crystal  symmetry  system  functional  remark  result  experimental value
MnCo4  I4/m  (110) surface, 7.7 Å film  PBEsol  -  surface energy 3.4 J/m²  -
AlSiP3  Pnma  (001) surface, 6.1 Å film  r2SCAN  -  surface energy 0.5 J/m²  -
Pb5CdS6  P-3m1  -  PBEsol  without LO-TO splitting  top optical phonon 239 cm⁻¹  -
HfTaPd6  P63/mmc  neutral Pd-on-Ta antisite, 48-atom cell, from the pure elements  HSE06  doubtful: it includes the strain energy of another functional's geometry  defect formation energy 0.2 eV  -
tetragonal Ti2CoZn(110) slab  P4/mmm  10.6 Å thick film  PBEsol  -  net moment 0.1 μB per atom  -
Zr2NiCu  P21/m  (001) surface, 11.9 Å film  HSE06  -  work function 2.9 eV  -
tetragonal Hf4MoGe3(101) slab  I4/mcm  7.0 Å thick film  PBEsol  -  work function 3.8 eV  -
monoclinic SnGeTe2  Cm  -  HSE06  -  calculated widest gap near the Fermi level 0.472 eV; calculated gap between filled and empty levels 0.472 eV  -
tetragonal Fe5Si2Ge  I4/mmm  -  MACE-MPA-0 (machine-learned potential)  -  transverse speed of sound in a polycrystal 3.747 km/s; elastic Debye temperature 558.5 K  -
triclinic Au3Ge2(010) slab  P-1  5.3 Å thick film  PBEsol  -  mean distance to the nearest neighbour 2.572 Å; distance between the film's outermost nuclei 3.019 Å; shortest distance between two atoms 2.531 Å  -
tetragonal Rh5AgIn4  P4/mmm  -  HSE12s  -  calculated band gap 0.0 eV  -
cubic TaWCr2  Fm-3m  -  PBEsol  -  density of states within about 0.4 eV of the Fermi level 0.602 states/eV per atom  -
Cu2ZnSiSe3Te  Cm  Hg substituting for Cu, 1 in 8  HSE06  doubtful: it includes the strain energy of another functional's geometry  substitution energy 1.8 eV  -
Ge5Si2C  Cmm2  N substituting for C, 1 in 4  r2SCAN  -  lattice constant a 7.482 Å; lattice constant b 7.587 Å; lattice constant c 5.336 Å; mean distance from the doped site to its 4 nearest neighbours 2.107 Å; change in volume per atom 0.490 %  -
monoclinic Sr3Al2Ge4  C2/m  Zn at the Al position (Zn_Al), site fraction 1/6  r2SCAN  -  lattice constant a 12.61 Å; lattice constant b 4.190 Å; lattice constant c 8.885 Å; mean distance from the doped site to its 4 nearest neighbours 2.617 Å; change in volume per atom -0.403 %  -
triclinic Pb7S3Se3Te  P1  neutral interstitial Te (Te_i), cell size N_atoms = 28  r2SCAN  -  calculated widest gap near the Fermi level 0.566 eV; calculated gap between filled and empty levels 0.566 eV  -
tetragonal Co2CrS4  P-42m  -  vdW-DF-C09  doubtful  volume 17 Å³ per atom  -
Zr2TaGe2  P4/mbm  neutral Zr vacancy, 40-atom cell, from the pure elements  PBEsol  -  defect formation energy 4.2 eV  -
monoclinic CuP2(001) slab  P21/c  13.7 Å thick film  r2SCAN  doubtful: the gap is so narrow that the bands may be crossed or inverted  calculated band gap 0.1 eV  bulk CuP2 (P21/c): band gap = 1.51 eV (optical absorption edge at room temperature)
La2NiGeO6  C2/m  In substituting for Ge, 1 in 4  PBEsol+DMFT  not the ground state  largest lasting moment of a d shell in the paramagnet 1.827 μB; largest instantaneous moment of a d shell 1.880 μB  -
tetragonal ZnO(110) slab  I4cm  4.5 Å thick film  HSE06+BSE  -  binding energy of the lowest direct exciton 1.379 eV; energy of the lowest bright exciton 1.561 eV  -
cubic NaBa2O6At  Fm-3m  -  PBEsol  -  shear modulus (Hill average) 47.78 GPa; Young's modulus (Hill average) 119.7 GPa; elastic constant C11 154.7 GPa; elastic constant C12 43.36 GPa; elastic constant C44 43.14 GPa; Poisson's ratio (Hill average) 0.252  -
orthorhombic W3MoRu12  Pmm2  neutral B in an interstitial position (B_i), cell size N_atoms = 32  r2SCAN  -  largest shift of a host atom 0.100 Å  -
Ac2MnNiO6  C2/m  Pb substituting for Mn, 1 in 4  r2SCAN+rVV10  -  net spin moment of the cell 17 μB; largest spin moment on one atom 2.826 μB  -
triclinic ScNaNbVO7  P1  -  PBEsol  -  energy of mixing from ScNaV2O7 and ScNaNb2O7 in the C2 structure 6.791 meV/atom  -
tetragonal Zr3TiN4  I4/mmm  neutral N vacancy (V_N) (next to 1 Ti and 5 Zr), 32-atom cell, μ_i = μ_i(pure element)  PBEsol  -  defect formation energy 3.4 eV  -
Hf3NbAl2C2  P3m1  Pb substituting for Al (next to 6 Al, 3 Hf and 3 Nb), 1 in 8  AM05  -  density of states within about 0.4 eV of the Fermi level 0.326 states/eV per atom  -
tetragonal LaCuAuGe2  I-4m2  neutral Cu vacancy (V_Cu), cell size N_atoms = 25  r2SCAN+SOC  -  density of states within about 0.4 eV of the Fermi level 0.312 states/eV per atom  -
BaTiO3  C2/m  neutral H interstitial, 30-atom cell, from the pure elements  MS0  doubtful: it includes the strain energy of another functional's geometry  defect formation energy 0.9 eV  -
HfSnS2Te2  P3m1  -  LDA  -  density of states within about 0.4 eV of the Fermi level 0.267 states/eV per atom  -
PtNiCu2  I4/mmm  Pd substituting for Ni, 1 in 8  HISS  -  density of states within about 0.4 eV of the Fermi level 0.234 states/eV per atom; spin polarisation near the Fermi level -6.08 %; net spin moment of the cell 7.203 μB; largest spin moment on one atom 0.979 μB  -
ZrTiPd2  P4/mmm  -  PBEsol  -  bulk modulus 156 GPa  -